First-principles data

formula & symmetry & method & calculated band gap E$_{g}$ [eV] & experimental value \\
\hline
In$_{3}$PAs$_{2}$ & Imm2 & HSE06 hybrid DFT & 0.69 & In3PAs2 (alloy, F-43m): band gap = 0.7 eV (0 K, transmission edge and photoluminescence) \\